Simulation summary

* FeNiB2 (space group Pmn21), (100) surface, 6.1 Å film: RPBE (remark: doubtful) work function 4.79 eV
* Ga3Al2P5 (space group R3m), (11-20) surface, 7.8 Å film: DFT-PBE CBM depth below vacuum 4.20 eV
* wurtzite GaAs: HSE06@PBE theoretical Eg 1.10 eV [experiment: GaAs (phase not stated): band gap = 1.42 eV (crystalline material)]
* Pt (space group Fm-3m), neutral Pt vacancy, 27-atom cell: DFT-r2SCAN average outward displacement of the defect's nearest neighbors -0.065 Å, largest displacement of a host atom 0.065 Å
* monoclinic InScO3 (100) surface (space group C2/m, #12), 11.5-Å-thick slab: BLYP theoretical direct band gap 2.238 eV
* hexagonal MoSiC2 (space group P6_3mc, #186): MACE-MPA-0 (machine-learned potential) enthalpy of formation 0.13 eV/atom
* α-PbO2-type GeO2 (space group Pbcn), (001) surface, 7.3 Å film: DFT-PBE CBM depth below vacuum 5.27 eV
* CuPt-type Ga2AsSb: DFT-PBE enthalpy of formation -0.23 eV/atom
* monoclinic CuInSeS (010) surface (space group Cc, #9), 11.9-Å-thick slab: HSEsol theoretical direct band gap 1.451 eV [experiment: bulk CuInSeS (alloy, I-42d): band gap = 1.2 eV]
* rhombohedral YAlO3 (space group R-3c, #167): DFT-HSE06 theoretical width of the largest electronic gap close to EF 6.749 eV, theoretical HOMO-LUMO gap 6.749 eV
* rhombohedral PtTe (space group R-3m, #166), V_Pt (q = 0) center, 28-atom simulation cell, -1% equibiaxial strain parallel to (0001): DFT-PBE average outward displacement of the defect's nearest neighbors -0.442 Å, largest displacement of a host atom 0.470 Å
* NaYbS2 (space group R-3m): DFT-PBEsol (remark: 4f levels left out) theoretical Eg 2.18 eV [experiment: band gap = 2.7 eV (optical absorption)]